Calculated properties

According to PET-MAD-S 1.6 (machine-learned potential), tetragonal magnesium hydride (space group P42/mnm) (16 GPa) has an average volume per atom of 8.0 Å³ per atom.
According to SevenNet-l3i5 (machine-learned potential), monoclinic W7Mo (space group C2/m) has an average volume per atom of 16.2 Å³ per atom.
According to MACE-MPA-0 (machine-learned potential), Sr2TiSnO6 (space group I4/m) (+2.4% biaxial strain in the (001) plane, other dimensions held) has a total energy per atom referenced to zero strain of 14.83 meV atom⁻¹ and an average in-plane stress (σ_xx + σ_yy)/2 (tensile > 0) of 7.233 GPa.
According to RPBE, PtZn3Se3Te (space group P4/mmm) has a ΔE_f of -0.22 eV atom⁻¹.
At the PBEsol level, cubic MgLa2S4 (space group Fd-3m) (3 GPa) shows a unit cell dimension a of 11.35 angstrom, a theoretical density of 3.911 g cm⁻³, an average nearest-neighbour interatomic distance of 2.575 angstrom, a distance from lanthanum to the closest atom in its first coordination shell of 2.827 angstrom, a longest La bond length in the first coordination shell of 2.827 angstrom and a change in cell volume of -4.601 %.
At the PBEsol level, rhombohedral Ge5Si9 (space group R3m) (remark: doubtful: it includes the strain energy of another functional's geometry) shows a ΔE_f of 0.02 eV atom⁻¹.
According to PBEsol, triclinic Na7LiB4O10 (space group P1) has a calculated direct band gap of 3.659 eV.
At the rSCAN level, cubic nickel selenide (space group Fm-3m) shows a density of electronic states g(E) within roughly 0.2 eV on either side of the Fermi level of 0.649 states/eV per atom and a ⟨v_F⟩ of 7.549 10⁵ m/s.
At the PET-OMat-S (machine-learned potential) level, orthorhombic W3MoO12 (space group Pmm2) (remark: without LO-TO splitting) shows an ω_max(Γ) of 988 cm^-1.
According to LDA, Ta2V2C3Si (space group R3m) has an average volume per atom of 11.1 Å³ per atom.
At the LDA level, hexagonal gallium nitride (space group P63/mmc) shows an average volume per atom of 9.5 Å³ per atom. When GaN (P63mc) is measured, the volume is 11.52 Å³/atom (diffraction).
At the LDA level, trigonal Ge2Ga2Se5 (space group P-3m1) shows a density of electronic states g(E) within roughly 0.2 eV on either side of the Fermi level of 0.215 states/eV per atom.
At the PBE level, monoclinic PdNi3 (space group C2/m) shows a unit cell dimension a of 8.116 angstrom, a unit-cell edge length b of 3.651 angstrom, a lattice parameter c of 7.305 angstrom, a theoretical density of 9.693 g cm⁻³, an average nearest-neighbour interatomic distance of 2.498 angstrom and an interaxial angle β in the conventional cell of 116.6 degrees.
At the HSE06@PBE level, Sn2S3Se (space group P3m1) (-1.2% biaxial strain in the (0001) plane) shows a calculated direct band gap of 1.740 eV.
According to WC, cubic IrCoCuAl (space group F-43m) has a ΔE_f of -0.24 eV atom⁻¹.
At the PBE+U level, tetragonal AgMn2BiO4 (space group P4/nmm) shows a ΔE_f of -1.41 eV atom⁻¹.